Computed values

Formula & Symmetry & System & Functional & Result & expt. \\
\hline
GaAlB$_2$N$_4$ & P3m1 & (0001) plane strained biaxially by +0.75% & PBEsol & unit-cell edge length a 2.877 Å; c-axis lattice parameter 18.91 Å; crystallographic density D$_x$ 4.272 g/cm³; average nearest-neighbor distance 1.677 Å; minimum distance from B to its nearest neighbors 1.512 Å; longest B bond length in the first coordination shell 1.744 Å & - \\
Mn-Pt-Co compound Mn$_2$PtCo & C2/m & under an applied pressure of 7.5 GPa & PBEsol & unit-cell edge length a 8.297 Å; unit cell dimension b 2.547 Å; c-axis lattice parameter 4.307 Å; crystallographic density D$_x$ 13.50 g/cm³; average nearest-neighbor distance 2.391 Å; ⟨d$_{NN}$⟩ (Pt site, 12-fold coordination) 2.538 Å & - \\
In$_3$GaP$_2$As$_2$ & Cm & uniaxial [010] strain of -0.5% & r2SCAN & unit-cell edge length a 13.81 Å; unit cell dimension b 4.144 Å; c-axis lattice parameter 7.244 Å; crystallographic density D$_x$ 5.087 g/cm³; average nearest-neighbor distance 2.484 Å; minimum distance from In to its nearest neighbors 2.547 Å & - \\
NaLaTa$_2$O$_6$ (sodium lanthanum tantalum oxide) & P4/mmm & (110) plane strained biaxially by +1% & PBEsol & unit-cell edge length a 4.004 Å; c-axis lattice parameter 8.049 Å; crystallographic density D$_x$ 7.975 g/cm³; average nearest-neighbor distance 2.159 Å; minimum distance from Na to its nearest neighbors 2.803 Å; longest Na bond length in the first coordination shell 2.921 Å & - \\
indium monosulfide (InS) & Pnnm & (100) plane strained biaxially by +1.2% & PBE & unit-cell edge length a 4.759 Å; unit cell dimension b 10.81 Å; c-axis lattice parameter 4.045 Å; crystallographic density D$_x$ 4.688 g/cm³; average nearest-neighbor distance 2.549 Å; minimum distance from S to its nearest neighbors 2.549 Å & InS (orthorhombic, Pnnm): a = 4.451, b = 10.65, c = 3.946 Å (single crystal, 275 K, single-crystal X-ray diffraction, on the paper's own axes); unstrained InS (Pnnm): density = 5.18 g/cm³ \\
Zr$_2$Pt$_3$S$_2$Se$_8$ & P-3m1 & - & PBE+D3(BJ) & unit-cell edge length a 3.718 Å; c-axis lattice parameter 26.90 Å; crystallographic density D$_x$ 7.548 g/cm³; average nearest-neighbor distance 2.551 Å & - \\
ScInGaN3 & P3m1 & - & PBEsol & unit-cell edge length a 3.167 Å; c-axis lattice parameter 7.641 Å; crystallographic density D$_x$ 6.791 g/cm³; average nearest-neighbor distance 2.206 Å; minimum distance from In to its nearest neighbors 2.289 Å; longest In bond length in the first coordination shell 2.309 Å & - \\
trigonal selenium & - & (11-20) plane strained biaxially by +1% & PBE+D3(BJ) & unit-cell edge length a 4.080 Å; c-axis lattice parameter 5.187 Å; crystallographic density D$_x$ 5.313 g/cm³; average nearest-neighbor distance 2.445 Å; minimum distance from Se to its nearest neighbors 2.444 Å; longest Se bond length in the first coordination shell 2.449 Å & unstrained Se (gray, P3121): a = 4.36, c = 4.95 Å (298 K); unstrained Se (hexagonal (metallic), P3121): density = 4.79 g/cm³ \\
Al8O8TeSe3 & C2/m & at 7.5 GPa & PBEsol & unit-cell edge length a 9.934 Å; unit cell dimension b 9.935 Å; c-axis lattice parameter 6.404 Å; crystallographic density D$_x$ 4.050 g/cm³; average nearest-neighbor distance 1.957 Å; minimum distance from O to its nearest neighbors 1.879 Å & - \\
MnSnSb (manganese tin antimonide) & Fddd & - & PBE & unit-cell edge length a 5.376 Å; unit cell dimension b 9.603 Å; c-axis lattice parameter 19.17 Å & - \\
TiPt$_7$Si$_5$Ge$_3$ & Pm & - & PBEsol & unit-cell edge length a 6.048 Å; unit cell dimension b 3.637 Å; c-axis lattice parameter 11.22 Å; crystallographic density D$_x$ 11.91 g/cm³; average nearest-neighbor distance 2.457 Å; lattice angle β of the conventional cell 90.00 ° & - \\
Li$_2$Ni$_3$C (lithium nickel carbide) & P4$_3$32 & - & PBE & unit-cell edge length a 6.163 Å & - \\
Cu2CdSnO4 & C2/m & -1% biaxial strain in the (001) plane & PBEsol & unit-cell edge length a 11.68 Å; unit cell dimension b 3.210 Å; c-axis lattice parameter 5.929 Å; crystallographic density D$_x$ 6.391 g/cm³; average nearest-neighbor distance 1.911 Å; strain perpendicular to the (001) plane 1.118 % & - \\
TiCr6Ge6 & P6/mmm & - & PBE & unit-cell edge length a 5.015 Å; c-axis lattice parameter 8.259 Å & - \\
Ta$_2$Zr$_2$CN$_3$ & P4/mmm & under an applied pressure of 8 GPa & r2SCAN & unit-cell edge length a 4.463 Å; c-axis lattice parameter 4.488 Å; crystallographic density D$_x$ 11.11 g/cm³; average nearest-neighbor distance 2.232 Å; ⟨d$_{NN}$⟩ (Zr site, 6-fold coordination) 2.236 Å & - \\
SrCaSn$_2$O$_6$ (strontium calcium tin oxide) & Fm-3m & under an applied pressure of 2.5 GPa & PBEsol & unit-cell edge length a 8.030 Å; crystallographic density D$_x$ 5.914 g/cm³; average nearest-neighbor distance 2.174 Å; minimum distance from Sn to its nearest neighbors 2.008 Å; longest Sn bond length in the first coordination shell 2.008 Å; volume strain ε$_V$ -1.484 % & - \\
GeSSe & P3m1 & - & rev-vdW-DF2 & unit-cell edge length a 3.528 Å; c-axis lattice parameter 5.946 Å; crystallographic density D$_x$ 4.757 g/cm³; average nearest-neighbor distance 2.495 Å & GeSSe (α): density = 4 g/cm³ \\
HgZnSSe & P3m1 & +0.5% biaxial strain in the (11-20) plane & PBEsol & unit-cell edge length a 4.033 Å; c-axis lattice parameter 6.819 Å; crystallographic density D$_x$ 6.551 g/cm³; average nearest-neighbor distance 2.444 Å; minimum distance from S to its nearest neighbors 2.410 Å; longest S bond length in the first coordination shell 2.510 Å & - \\
δ-Pd$_2$Al$_3$ & P-3m1 & (11-20) plane strained biaxially by +3% & PBEsol & unit-cell edge length a 4.270 Å; c-axis lattice parameter 5.319 Å; crystallographic density D$_x$ 5.974 g/cm³; average nearest-neighbor distance 2.563 Å; minimum distance from Pd to its nearest neighbors 2.544 Å; longest Pd bond length in the first coordination shell 3.016 Å & unstrained Pd2Al3 (δ, P-3m1): a = 4.227, c = 5.167 Å; unstrained Pd2Al3 (P-3m1): density = 6.132 g/cm³ (X-ray) \\
Cu-Sn compound Cu$_3$Sn & Pmmn & (001) plane strained biaxially by +1.6% & PBE & unit-cell edge length a 4.415 Å; unit cell dimension b 5.586 Å; c-axis lattice parameter 4.787 Å; crystallographic density D$_x$ 8.702 g/cm³; average nearest-neighbor distance 2.653 Å; minimum distance from Cu to its nearest neighbors 2.619 Å & Cu3Sn (Pmmn): a = 4.32, b = 5.49, c = 4.74 Å (diffraction, on the paper's own axes); unstrained Cu3Sn (orthorhombic Cu3Ti type, Pmmn): density = 8.9 g/cm³ \\
CdZnAl$_4$O$_8$ (cadmium zinc aluminum oxide) & Cm & - & PBEsol & unit-cell edge length a 17.52 Å; unit cell dimension b 3.077 Å; c-axis lattice parameter 5.354 Å; crystallographic density D$_x$ 4.785 g/cm³; average nearest-neighbor distance 1.912 Å; lattice angle β of the conventional cell 95.75 ° & - \\
La$_2$ZnSiO$_6$ & P4/mmm & - & PBEsol & unit-cell edge length a 3.818 Å; c-axis lattice parameter 7.650 Å; crystallographic density D$_x$ 6.957 g/cm³; average nearest-neighbor distance 1.987 Å & - \\
Al2PAs & R3m & -1% biaxial strain in the (0001) plane & PBEsol & unit-cell edge length a 3.902 Å; c-axis lattice parameter 19.42 Å; crystallographic density D$_x$ 3.109 g/cm³; average nearest-neighbor distance 2.385 Å; minimum distance from Al to its nearest neighbors 2.369 Å; longest Al bond length in the first coordination shell 2.454 Å & - \\
Sc$_3$AlN$_4$ (scandium aluminum nitride) & I4/mmm & (001) plane strained biaxially by +0.5% & PBEsol & unit-cell edge length a 4.432 Å; c-axis lattice parameter 8.680 Å; crystallographic density D$_x$ 4.243 g/cm³; average nearest-neighbor distance 2.143 Å; minimum distance from N to its nearest neighbors 2.082 Å; longest N bond length in the first coordination shell 2.258 Å & - \\
LuNiSi & Pnma & - & PBE & unit-cell edge length a 6.678 Å; unit cell dimension b 4.100 Å; c-axis lattice parameter 7.075 Å & - \\
Be-Gd-Ru compound Be$_2$Gd$_5$Ru$_3$ & I2$_1$3 & - & PBE+U & unit-cell edge length a 9.484 Å & - \\
MnVO3 & P21/c & - & PBE+U & unit-cell edge length a 7.596 Å; unit cell dimension b 5.199 Å; c-axis lattice parameter 5.304 Å; lattice angle β of the conventional cell 90.30 ° & - \\
Mo3ReS8 & P-6m2 & under biaxial strain of -1% in the (0001) plane & PBE+D3(BJ) & unit-cell edge length a 3.114 Å; c-axis lattice parameter 24.11 Å; crystallographic density D$_x$ 5.990 g/cm³; average nearest-neighbor distance 2.394 Å; minimum distance from S to its nearest neighbors 2.392 Å; longest S bond length in the first coordination shell 2.399 Å & - \\
Ru$_3$AuAlB$_7$ (ruthenium gold aluminum boride) & Pm & (001) plane strained biaxially by +1% & PBEsol & unit-cell edge length a 4.069 Å; unit cell dimension b 2.944 Å; c-axis lattice parameter 10.16 Å; crystallographic density D$_x$ 8.257 g/cm³; average nearest-neighbor distance 1.989 Å; minimum distance from B to its nearest neighbors 1.768 Å & - \\
GeSiO$_4$ & P2$_1$2$_1$2 & under an applied pressure of 8 GPa & PBE & unit-cell edge length a 4.198 Å; unit cell dimension b 4.658 Å; c-axis lattice parameter 5.214 Å; crystallographic density D$_x$ 5.365 g/cm³; average nearest-neighbor distance 1.810 Å; minimum distance from Si to its nearest neighbors 1.782 Å & - \\
Zr$_2$Rh$_4$AlSb (zirconium rhodium aluminum antimonide) & R-3m & - & r2SCAN & unit-cell edge length a 4.485 Å; c-axis lattice parameter 22.76 Å; crystallographic density D$_x$ 9.331 g/cm³; average nearest-neighbor distance 2.648 Å; minimum distance from Sb to its nearest neighbors 2.880 Å; longest Sb bond length in the first coordination shell 3.234 Å & - \\
beta-silicon nitride & - & (0001) plane strained biaxially by -2.4% & PBEsol & unit-cell edge length a 7.444 Å; c-axis lattice parameter 2.945 Å; crystallographic density D$_x$ 3.296 g/cm³; average nearest-neighbor distance 1.710 Å; minimum distance from N to its nearest neighbors 1.705 Å; longest N bond length in the first coordination shell 1.729 Å & unstrained Si3N4 (β, P63/m): a = 7.595 Å, density = 3.1 g/cm³ (ceramic, hot-pressed) \\